{"compound": "Ba2CoMoO6", "space_group": "Fm-3m", "system": "Nb_Mo center, site fraction 1/4", "method": "r²SCAN", "length of lattice vector a [Å]": 8.067, "avg. dopant–NN distance (6 neighbors) [Å]": 2.009, "volume change per atom [%]": 0.387}
{"compound": "tetragonal KN3", "space_group": "I4/mcm", "method": "PET-OMat-S (machine-learned potential)", "volume per atom [Å³/atom]": 17, "lab value": "volume = 16.62 Å³/atom (diffraction)"}
{"compound": "NaLa2RuO6", "space_group": "P21/c", "system": "Ca_Na center, site fraction 1/4", "method": "optB88-vdW", "remark": "not the ground state", "total spin magnetic moment of the cell [Bohr magnetons]": 11, "max. atomic spin moment m_s [Bohr magnetons]": 1.771}
{"compound": "CuInSn(100) slab", "space_group": "P4/nmm", "system": "6.7 Å thin film", "method": "LDA", "work function φ [eV]": 4.5}
{"compound": "U2Fe2Sn(100) slab", "space_group": "P4/mbm", "system": "3.6 Å thin film", "method": "vdW-DF-cx+SOC", "remark": "doubtful: it includes the strain energy of another functional's geometry", "γ_surf [J/m²]": 2.1}
{"compound": "In4GaAs4Sb(100) slab", "space_group": "I-4m2", "system": "4.3 Å thin film", "method": "HSE", "calculated electronic band gap [eV]": 1.3}
{"compound": "ZnHg2Te3", "space_group": "Cmc21", "method": "r²SCAN", "E_mix (ref. ZnTe and HgTe, both P63mc) [meV/atom]": 3.281}
{"compound": "Co4Ni2Al9", "space_group": "R3", "method": "PET-OMat-S (machine-learned potential)", "aggregate shear-wave velocity V_S [km/s]": 3.962, "θ_D^el [K]": 548.0}